Simulation summary

Task: estimate the r2SCAN meta-GGA result for Mn2Co3Ga [No. 65].
Answer: mass per unit volume 8.572 g/cm3, average nearest-neighbor distance ⟨d_NN⟩ 2.457 Å, unit-cell parameter a 3.996 Å, b lattice parameter 11.99 Å, lattice constant c 2.882 Å and average nearest-neighbor distance at the 14-coordinate Ga site 2.629 Å

In experiments on CdO (Fm-3m), the volume is 12.95 Å³/atom (diffraction).
Q: What does r2SCAN meta-GGA give for cadmium(II) oxide (CdO) [No. 194]?
A: The volume per atom is 15.3 Å^3/atom.

Q: What does HISS give for Mn3Ga [No. 225] (remark: without LO-TO splitting)?
A: The ω_max(Γ) is 209 cm^-1.

Q: What does DFT (PBEsol) give for CsK2Ag3C6 [No. 12] (remark: doubtful: it relaxed to a cell whose proportions differ from the given one's by over 8%)?
A: The effective mass of electrons is 0.50 m0.

Q: What does r2SCAN meta-GGA give for Cd2HgZnS3Se [No. 6]?
A: The m_h* (harmonic average over directions) is 0.308 m0, the largest normal-mode wavenumber at the simulation cell's Brillouin-zone center is 301.4 cm^-1 and the enthalpy of mixing ΔH_mix from the Pm end members Cd3ZnS3Se and Hg3ZnS3Se is 2.511 meV atom⁻¹.

Q: What does r2SCAN meta-GGA give for Zn2Cd4Te5Se [No. 8]?
A: The m_h* (harmonic average over directions) is 0.256 m0, the largest normal-mode wavenumber at the simulation cell's Brillouin-zone center is 195.7 cm^-1 and the enthalpy of mixing ΔH_mix from the Cm end members Cd6Te5Se and Zn6Te5Se is 7.757 meV atom⁻¹.

Task: estimate the DFT (PBEsol) result for La7GaO12 [No. 1].
Answer: mass per unit volume 6.516 g/cm3, average nearest-neighbor distance ⟨d_NN⟩ 2.218 Å, unit-cell parameter a 5.900 Å, b lattice parameter 5.929 Å, lattice constant c 8.999 Å and avg. distance from La to its 6 NNs 2.448 Å

Experiment gives unstrained PbSe (Fm-3m) a zone-centre TO phonon of 44 cm⁻¹ (300 K).
Q: What does PET-OMAD-S (machine-learned potential) give for rock-salt PbSe [Fm-3m] (+1.2% biaxial strain in the (110) plane) (remark: without LO-TO splitting)?
A: The ω_max(Γ) is 52 cm^-1.

Q: What does MACE-MPA-0 (machine-learned potential) give for Y3Ni2O6 [No. 139]?
A: The K_0 is 129 GPa.

Q: What does HSE06 hybrid DFT give for In5P2As3 [No. 8] (at 3 GPa)?
A: The first-shell In bond distance (max.) is 2.607 Å and the dilatation ΔV/V is -4.268 %.

Task: estimate the r2SCAN meta-GGA result for Cd4SSe3 [No. 121].
Answer: volume per atom 27.9 Å^3/atom

Task: estimate the vdW-DF-C09 result for manganese(II) selenide (MnSe) [No. 36].
Answer: magnetic moment 0.00 μB/atom